We ran SevenNet-l3i5 (machine-learned potential) on FeCoNi in Amm2 and found that its bulk modulus is 142 GPa. Measurements on FeCoNi (alloy, Fm-3m) find a bulk modulus of 177 GPa (from single-crystal sound velocities).
When Y5Ti3Sb8 in R-3m is calculated with DFT-PBEsol, the density of states within about 0.4 eV of the Fermi level is 0.633 states/eV per atom.
When Pb5S2SeTe2 in I4mm (2 GPa) is calculated with GW (G0W0 from HSE06), the computed smallest direct gap is 0.697 eV.
When zirconia in C2/m is calculated with DFT-r2SCAN, the volume is 14.9 Å³ per atom. As measured, ZrO2 (P21/c) has a volume of 11.88 Å³/atom (diffraction).